DFT results

At the DFT-PBEsol level, KYS2 [No. 166] shows a V/N of 25.1 Å3/atom. When it is measured, the volume is 25.54 Å³/atom (293 K, diffraction). According to MACE-MPA-0 (machine-learned potential), Zn2SiO4 [No. 55] has a V/N of 9.5 Å3/atom. Experiment gives Zn2SiO4 (R-3) a volume of 12.46 Å³/atom (diffraction). At the DFT-PBE level, ordered Si0.5Ge0.5 [No. 40] (ε_[010] = +2%, uniaxial) shows a V/N of 22.7 Å3/atom. According to DFT-r2SCAN, ThPt2Si2 [No. 139] has a V/N of 18.0 Å3/atom. At the PET-OMat-S (machine-learned potential) level, YAgGe [No. 189] shows a V/N of 20.9 Å3/atom. According to DFT-r2SCAN, Mg4HfTiO8 [P2221] has a V/N of 11.1 Å3/atom. According to DFT-PBE, ordered Cs0.5Rb0.5SnI3 [No. 123] has a V/N of 49.8 Å3/atom. According to PBE+D3(BJ), NbSSe [No. 156] has a V/N of 19.5 Å3/atom. At the DFT-PBE level, SrCaZr2O6 [P4/mmm] shows a V/N of 14.4 Å3/atom. According to DFT-PBE, type-VIII clathrate Si (pressurized to 1 GPa) has a V/N of 22.1 Å3/atom. As measured, Si (Fd-3m) at ambient pressure has a volume of 20.02 Å³/atom (diffraction). According to PBE+D3(BJ), AuBiS2 [No. 156] has a V/N of 26.3 Å3/atom. According to PBE+D3(BJ), TaWS2Se2 [No. 156] (ε_[11-20] = -1.5%, uniaxial) has a V/N of 19.1 Å3/atom. At the DFT-r2SCAN level, BaCdPF [No. 129] shows a V/N of 22.5 Å3/atom. At the PBE+U level, KZnFeF6 [No. 74] shows a V/N of 16.0 Å3/atom. At the SevenNet-0 (machine-learned potential) level, Pb4SSe3 [R-3m] (+2% uniaxial strain along [11-20]) shows a V/N of 29.5 Å3/atom. At the PET-OMat-S (machine-learned potential) level, La2CoSnO6 [No. 123] (pressurized to 3 GPa) shows a V/N of 12.8 Å3/atom.